Calculated properties

We ran GGA-PBEsol on Ru2Ir (P-3m1) and found that its C13 is 161.2 GPa, its C33 is 747.6 GPa, its C44 is 212.3 GPa, its orientationally averaged unscreened plasma frequency is 9.298 eV, its ωp (basal plane) is 9.903 eV and its Drude plasma energy ħω_p along the c axis is 7.952 eV.
We ran r²SCAN on chalcopyrite lithium gallium ditelluride and found that its orientationally averaged effective hole mass (harmonic average) is 0.373 m_0.
We ran PBEsol on HSE06 bands + SOC on zinc-blende SiGe (-1.5% (001) biaxial strain) and found that its 300 K electron mobility averaged over x, y and z is 1162 cm² V⁻¹ s⁻¹, its mean electron mobility in the plane of strain at 300 K is 935.4 cm² V⁻¹ s⁻¹, its electron mobility μ⊥ (perpendicular to the strained plane, T = 300 K) is 1616 cm² V⁻¹ s⁻¹, its isotropically averaged hole mobility (T = 300 K) is 4497 cm² V⁻¹ s⁻¹, its average hole drift mobility in the plane of strain at 300 K is 4911 cm² V⁻¹ s⁻¹ and its μp normal to the strained plane at 300 K is 3669 cm² V⁻¹ s⁻¹.
When Zn2Li2AsP (P-4m2, tetragonal) ((1+1) SL) is calculated with GGA-PBEsol, the orientationally averaged effective hole mass (harmonic average) is 0.184 m_0, the arithmetic mean of the Voigt and Reuss shear moduli is 49.14 GPa, the E_Hill is 117.8 GPa, the Hill-averaged Poisson ratio is 0.199, the vL (polycrystal) is 5.504 km s⁻¹ and the aggregate shear-wave velocity VS is 3.375 km s⁻¹.
When GaAlN2 (P4/mmm) (-3% uniaxial strain along [001], other dimensions held) is calculated with LDA, the ΔE vs. the undeformed cell is 13.77 meV/atom and the σ (uniaxial, tension positive) is -16.89 GPa.
We ran GGA-PBEsol on RuTiCN (P3m1, trigonal) and found that its density of electronic states g(E) within roughly 0.2 eV on either side of the Fermi level is 0.464 states/eV per atom, its mean Fermi speed is 2.983 10⁵ m/s, its orientationally averaged unscreened plasma frequency is 3.519 eV, its ωp (basal plane) is 4.241 eV, its Drude plasma energy ħω_p along the c axis is 1.085 eV and its mean ρ0 × λ over crystal directions is 14.48 10⁻¹⁶ Ω m².
When Ruddlesden-Popper distrontium titanate (-3% (001) biaxial strain) is calculated with r²SCAN, the orientationally averaged effective hole mass (harmonic average) is 1.394 m_0, the ΔE vs. the undeformed cell is 24.59 meV/atom and the avg. in-plane stress (+ = tension) is -10.02 GPa.
We ran r²SCAN on Ir3Zr (Pm-3m, cubic) (in the TiIr3 lattice) and found that its theoretical band gap is 0.00 eV.
We ran GGA-PBEsol on hcp potassium metal and found that its cell volume per atom is 71.1 Å³/atom. In experiments on K (Im-3m), the volume is 72.23 Å³/atom (78 K, diffraction).
We ran GGA-PBEsol on rutile SnO2 (P42/mnm) (+4.5% biaxial strain in the (001) plane, other dimensions held) and found that its theoretical direct band gap is 0.234 eV. Experiment gives SnO2 (P42/mnm) a band gap of 3.7 eV (n-type).
When zinc-blende ZnSe (at p = 2 GPa) is calculated with GGA-PBEsol, the lattice parameter a is 5.577 angstrom, the crystal density is 5.527 g/cm3, the avg. NN distance rNN is 2.415 angstrom, the shortest Zn–X distance (X in the first shell) is 2.415 angstrom, the longest Zn–neighbour distance in the first coordination sphere is 2.415 angstrom and the relative volume variation is -2.794 %. Measurements on ZnSe (F-43m) at ambient pressure find a = 5.67 Å (298 K) and a density of 5.26 g/cm³ (300 K).
We ran GLLB-SC on antifluorite Li2S (Fm-3m) (+1.2% biaxial strain in the (111) plane) and found that its CBM effective mass is 0.43 m_0.